Calculated properties

Crystal  Space group  System  measured  Method  Remark  Result
monoclinic W2Sn2S7Se  Pm, no. 6  -  -  r2SCAN+D3(BJ)  -  theoretical density 5.932 g/cc; mean nearest-neighbour (NN) spacing 2.453 Å; cell parameter a 6.319 Å; length of lattice vector b 3.353 Å; lattice parameter c 12.00 Å; ∠(a, c) of the conventional cell 90.20 °
InN  P-6m2  at 3 GPa  InN (hexagonal, P63mc) at ambient pressure: density 6.88 g/cm³ (298 K)  PBE  -  theoretical density 8.056 g/cc; mean nearest-neighbour (NN) spacing 2.374 Å; shortest distance between indium and a neighbouring atom 2.374 Å
tetragonal La2CoAlO6  P4/mmm, no. 123  -  -  PBE  -  theoretical density 6.830 g/cc; mean nearest-neighbour (NN) spacing 2.065 Å; cell parameter a 3.824 Å; lattice parameter c 7.643 Å; mean bond length between the Co site and its 6 nearest neighbours 1.913 Å
HfSiC2  P-4m2  -  -  PBE  -  theoretical density 7.194 g/cc; mean nearest-neighbour (NN) spacing 2.008 Å; cell parameter a 3.318 Å; lattice parameter c 4.834 Å; mean bond length between the Hf site and its 4 nearest neighbours 2.155 Å
fluorite-type NiSi2  -  uniaxial [001] strain of +3.6%  unstrained NiSi2 (C1, Fm-3m): density 4.859 g/cm³ (X-ray)  PBEsol  -  theoretical density 4.840 g/cc; mean nearest-neighbour (NN) spacing 2.340 Å; minimum first-shell coordination distance d_min of Si 2.340 Å; maximum first-shell bond length around silicon 2.340 Å; avg. transverse strain ε_T -1.413 %
zinc-blende ZnO  -  -1.5% equibiaxial strain in (110)  unstrained ZnO (zincite, P63mc): density 5.675 g/cm³ (298 K, theoretical, from X-ray diffraction)  PBEsol  -  theoretical density 5.790 g/cc; mean nearest-neighbour (NN) spacing 1.965 Å; minimum first-shell coordination distance d_min of O 1.965 Å; maximum first-shell bond length around oxygen 1.965 Å; lattice strain perpendicular to the (110) planes 1.578 %
tetragonal Co2PdPtCu4  P4mm, no. 99  -  -  PBE  -  theoretical density 10.95 g/cc; mean nearest-neighbour (NN) spacing 2.560 Å; cell parameter a 2.684 Å; lattice parameter c 14.18 Å; mean bond length between the Pd site and its 12 nearest neighbours 2.659 Å
orthorhombic HfZr3S8  Cmmm, no. 65  -  -  PBEsol  -  theoretical density 5.038 g/cc; mean nearest-neighbour (NN) spacing 2.619 Å; cell parameter a 8.096 Å; length of lattice vector b 12.45 Å; lattice parameter c 4.634 Å; mean bond length between the S site and its 4 nearest neighbours 2.677 Å
monoclinic MnTi2S2Se2  C2/m, no. 12  -  -  PBEsol  -  theoretical density 5.196 g/cc; mean nearest-neighbour (NN) spacing 2.452 Å; cell parameter a 12.92 Å; length of lattice vector b 3.425 Å; lattice parameter c 5.988 Å; ∠(a, c) of the conventional cell 115.9 °
cubic MoCoSi  F-43m, no. 216  -1% equibiaxial strain in (001)  -  PBEsol  -  theoretical density 7.419 g/cc; mean nearest-neighbour (NN) spacing 2.369 Å; minimum first-shell coordination distance d_min of Co 2.369 Å; maximum first-shell bond length around cobalt 2.369 Å; lattice strain perpendicular to the (001) planes 0.992 %
monoclinic InTe  C2/m, no. 12  -  InTe (tetragonal, I4/mcm): density 6.29 g/cm³  PBE+D3(BJ)  -  theoretical density 6.595 g/cc; mean nearest-neighbour (NN) spacing 2.880 Å; cell parameter a 12.39 Å; length of lattice vector b 4.454 Å; lattice parameter c 4.712 Å; ∠(a, c) of the conventional cell 110.2 °
monoclinic YLuTaNbO8  P2, no. 3  -  -  r²SCAN  -  theoretical density 7.630 g/cc; mean nearest-neighbour (NN) spacing 1.971 Å; cell parameter a 5.090 Å; length of lattice vector b 5.420 Å; lattice parameter c 5.281 Å; ∠(a, c) of the conventional cell 96.01 °
perovskite-type Mn4C  Pm-3m, no. 221  -  a = 3.873 Å (X-ray powder diffraction)  PBE  doubtful  theoretical density 7.169 g/cc; mean nearest-neighbour (NN) spacing 2.042 Å; cell parameter a 3.772 Å; mean bond length between the C site and its 6 nearest neighbours 1.886 Å
orthorhombic SnWO5  Amm2, no. 38  -  -  LDA  -  theoretical density 6.595 g/cc; mean nearest-neighbour (NN) spacing 1.892 Å; cell parameter a 3.803 Å; length of lattice vector b 3.788 Å; lattice parameter c 13.37 Å; mean bond length between the Sn site and its 6 nearest neighbours 2.085 Å
orthorhombic K4Bi3  Cmcm, no. 63  -  -  PBE  -  theoretical density 4.180 g/cc; mean nearest-neighbour (NN) spacing 3.416 Å; cell parameter a 5.560 Å; length of lattice vector b 12.74 Å; lattice parameter c 17.57 Å; mean distance between the Bi site and its first-shell neighbors 3.004 Å
PbFBr  P4/nmm  -  a = 4.18, c = 7.59 Å  PBE  -  theoretical density 7.067 g/cc; mean nearest-neighbour (NN) spacing 2.784 Å; cell parameter a 4.156 Å; lattice parameter c 8.330 Å; mean bond length between the Br site and its 13 nearest neighbours 3.602 Å